DFT results

GGA-PBEsol predicts that CaLi (Pm-3m) has a bulk modulus of 17 GPa.
r²SCAN gives anatase (titanium dioxide) a V/N of 11.5 A^3/atom. As measured, it has a volume of 11.37 Å³/atom (298 K, diffraction).
PET-OMAD-S (machine-learned potential) gives CaGaGeH (P3m1) a VRH shear modulus G of 33.38 GPa, an E_Hill of 83.04 GPa, a C11 of 130.9 GPa, a C12 of 46.55 GPa, a C13 of 27.08 GPa and a C33 of 62.83 GPa.
GGA-PBEsol predicts that antiperovskite potassium auride oxide has a bulk modulus of 21 GPa.
LDA predicts that hcp scandium (P63/mmc) (at a pressure of 4 GPa) has a V/N of 21.3 A^3/atom. In the lab, Sc (P63/mmc) at ambient pressure shows a volume of 25.00 Å³/atom (diffraction).
PET-OMAD-S (machine-learned potential) predicts that dolomite CaMgC2O6 (at a pressure of 4 GPa) (remark: without LO-TO splitting) has a highest optical phonon frequency at Γ of 1448 cm-1. As measured, CaMgC2O6 (R-3) at ambient pressure has a highest zone-centre phonon of 1441 cm⁻¹ (295 K, Raman).
r²SCAN gives cubic cesium silver antimony chloride (+2.4% equibiaxial strain in (111)) a harmonic average of the effective mass of holes over crystal directions of 0.427 m0, an elastic strain energy of 3.820 meV/atom and a mean in-plane stress σ_∥ (positive = tensile) of 0.900 GPa.
r²SCAN gives alpha-MoB2 (P6/mmm) a formation energy of -0.27 eV per atom. Experimentally, MoB2 (P6/mmm) has a formation enthalpy of -96.3 kJ/mol (hexagonal, 298 K).